Fe3Ge (Fm-3m), +2% biaxial strain in the (110) plane | HLE17 | density of electronic states g(E) within roughly 0.2 eV on either side of the Fermi level 0.709 states/eV per atom | average band velocity magnitude at E_F 3.595 10⁵ m/s | degree of spin polarisation around E_F -53.92 % | largest atomic spin magnetic moment 2.655 μ_B [observed: unstrained Fe3Ge (Pm-3m): ordered moment 2.2 μB (for Fe, by magnetisation measurements)]
cadmium zirconium selenide (CdZr3Se) (Cmcm) | r2SCAN+D3(BJ)-ATM | density of electronic states g(E) within roughly 0.2 eV on either side of the Fermi level 0.768 states/eV per atom
chromium sulfide (CrS) (P63/mmc) | BEEF-vdW | density of electronic states g(E) within roughly 0.2 eV on either side of the Fermi level 0.858 states/eV per atom | average band velocity magnitude at E_F 2.625 10⁵ m/s | largest atomic spin magnetic moment 2.836 μ_B | E_MAE (easy axis > 0) -0.016 meV per atom | magnetocrystalline anisotropy energy per unit volume (positive values favor an easy axis) -0.170 MJ/m³ | orbital moment of the most magnetic element -0.018 μ_B [observed: CrS (C2/c): ordered moment 3.4 μB (for Cr, 77 K)]
Cu-Li compound Cu3Li (Pm-3m) | WC | density of electronic states g(E) within roughly 0.2 eV on either side of the Fermi level 0.323 states/eV per atom
Ba6GaBiSb (P-6) | TASK | density of electronic states g(E) within roughly 0.2 eV on either side of the Fermi level 0.752 states/eV per atom
CsInTe (Cmcm) | r²SCAN | density of electronic states g(E) within roughly 0.2 eV on either side of the Fermi level 0.082 states/eV per atom
palladium indium antimonide (PdInSb4) (P4/mmm), fixed PdAgSb4 cell | r²SCAN | density of electronic states g(E) within roughly 0.2 eV on either side of the Fermi level 0.504 states/eV per atom
Ca-Rh-Pt compound Ca2Rh3Pt (R-3m), P = 5 GPa | GGA-PBEsol | density of electronic states g(E) within roughly 0.2 eV on either side of the Fermi level 0.773 states/eV per atom
Ba-Pd-Ni-Al compound BaPdNiAl5 (Imm2) | LDA | density of electronic states g(E) within roughly 0.2 eV on either side of the Fermi level 0.334 states/eV per atom
barium iridium oxide (Ba2IrO4) (I4/mmm), biaxially strained by +1.6% in the (100) plane | LDA | density of electronic states g(E) within roughly 0.2 eV on either side of the Fermi level 0.538 states/eV per atom
NpRh2Ge2 (I4/mmm) | LDA (VWN) | density of electronic states g(E) within roughly 0.2 eV on either side of the Fermi level 2.200 states/eV per atom | degree of spin polarisation around E_F 78.48 % | largest atomic spin magnetic moment 3.566 μ_B
Y3PdNiCuSi3 (P-6) | MS1 | density of electronic states g(E) within roughly 0.2 eV on either side of the Fermi level 0.284 states/eV per atom
C15 V2Ta | GGA-PBEsol | density of electronic states g(E) within roughly 0.2 eV on either side of the Fermi level 1.514 states/eV per atom | G_H 40.29 GPa | Hill-averaged Young's modulus 113.7 GPa | elastic stiffness constant C11 277.3 GPa | elastic stiffness constant C12 180.1 GPa | elastic stiffness constant C44 35.52 GPa [observed: shear modulus 47.8 GPa (10 K, resonant ultrasound spectroscopy); V2Ta (alloy, Im-3m): Young's modulus 143.8 GPa (295 K, resonant ultrasound spectroscopy)]
Au-Cu-Al compound Au6CuAl2 (C2/m) | optB88-vdW | density of electronic states g(E) within roughly 0.2 eV on either side of the Fermi level 0.283 states/eV per atom
α-AuTi, +0.8% uniaxial strain parallel to [001] | SCAN | density of electronic states g(E) within roughly 0.2 eV on either side of the Fermi level 0.501 states/eV per atom | average band velocity magnitude at E_F 4.213 10⁵ m/s | elastic strain energy 0.548 meV per atom | uniaxial stress σ (positive in tension) 1.437 GPa
Fe-Sn compound Fe3Sn2 (R-3m), +3% (0001) biaxial strain, out-of-plane dimension fixed | r²SCAN | density of electronic states g(E) within roughly 0.2 eV on either side of the Fermi level 0.516 states/eV per atom | degree of spin polarisation around E_F -26.98 % | largest atomic spin magnetic moment 2.545 μ_B [observed: unstrained Fe3Sn2 (rhombohedral, R-3m): ordered moment 2.02 μB (for Fe, 4.2 K)]
V-Al-Fe compound V2Al5Fe (P-4m2) | GGA-PBEsol (remark: not the ground state) | density of electronic states g(E) within roughly 0.2 eV on either side of the Fermi level 0.748 states/eV per atom | degree of spin polarisation around E_F 3.27 % | largest atomic spin magnetic moment 2.047 μ_B
Sc2PAs (P63/mmc) | r²SCAN | density of electronic states g(E) within roughly 0.2 eV on either side of the Fermi level 0.133 states/eV per atom | G_H 65.60 GPa | Hill-averaged Young's modulus 160.5 GPa | elastic stiffness constant C11 168.9 GPa | elastic stiffness constant C12 53.93 GPa | elastic stiffness constant C13 59.17 GPa
fct PtCo | PBEsol+SOC | density of electronic states g(E) within roughly 0.2 eV on either side of the Fermi level 1.158 states/eV per atom | largest atomic spin magnetic moment 1.792 μ_B | maximum absolute local orbital moment 0.088 μ_B [observed: ordered moment 1.7 μB (for Co, on a powder)]
Rb-Al-Pb-Sn compound Rb2Al2PbSn (P4mm) | HSE06 (remark: doubtful) | density of electronic states g(E) within roughly 0.2 eV on either side of the Fermi level 0.129 states/eV per atom
CuIn4 (Im-3m) | r²SCAN | density of electronic states g(E) within roughly 0.2 eV on either side of the Fermi level 0.382 states/eV per atom
W-Co-Cu-Al compound WCo3CuAl3 (P4mm) | r2SCAN+rVV10 | density of electronic states g(E) within roughly 0.2 eV on either side of the Fermi level 0.738 states/eV per atom | degree of spin polarisation around E_F -35.86 % | largest atomic spin magnetic moment 1.909 μ_B
Sc-Pd-Sn compound ScPdSn (P-62m), +2% uniaxial strain parallel to [0001] | WC | density of electronic states g(E) within roughly 0.2 eV on either side of the Fermi level 0.370 states/eV per atom
Ni-Pd-In compound NiPd4In (Cmmm), P = 3 GPa | HISS (remark: doubtful: it relaxed to a cell whose proportions differ from the given one's by over 8%) | density of electronic states g(E) within roughly 0.2 eV on either side of the Fermi level 0.239 states/eV per atom | degree of spin polarisation around E_F 0.51 % | largest atomic spin magnetic moment 0.982 μ_B
Ir-Co compound Ir3Co4 (R3m), +2% uniaxial strain parallel to [1-100] | LDA | density of electronic states g(E) within roughly 0.2 eV on either side of the Fermi level 1.284 states/eV per atom | degree of spin polarisation around E_F -24.39 % | largest atomic spin magnetic moment 1.644 μ_B
Ag-Al compound Ag3Al5 (Pmmm) | AM05 | density of electronic states g(E) within roughly 0.2 eV on either side of the Fermi level 0.352 states/eV per atom
ZrTiSe2Te2 (C2/m) | HSE06+D3(BJ) | density of electronic states g(E) within roughly 0.2 eV on either side of the Fermi level 0.161 states/eV per atom
MnPt7 (I4/mmm), on the lattice of TiPt7 | v2-sregTM | density of electronic states g(E) within roughly 0.2 eV on either side of the Fermi level 1.029 states/eV per atom | degree of spin polarisation around E_F 20.04 % | largest atomic spin magnetic moment 3.839 μ_B
In-La-Pt compound In2LaPt (Cmcm), fixed Mg2LaPt cell | r2SCAN+SOC | density of electronic states g(E) within roughly 0.2 eV on either side of the Fermi level 0.621 states/eV per atom
V-Pt-Pd compound V4Pt5Pd (P4/mmm) | HSE06 | density of electronic states g(E) within roughly 0.2 eV on either side of the Fermi level 0.450 states/eV per atom
L12 Pd3Ti, biaxially strained by -2% in the (111) plane | LDA | density of electronic states g(E) within roughly 0.2 eV on either side of the Fermi level 0.573 states/eV per atom | average band velocity magnitude at E_F 2.086 10⁵ m/s | elastic strain energy 18.11 meV per atom | ⟨σ_∥⟩ (tension positive) -10.89 GPa
Zr-Ni-In compound ZrNi2In3 (P6/mmm) | LDA | density of electronic states g(E) within roughly 0.2 eV on either side of the Fermi level 0.526 states/eV per atom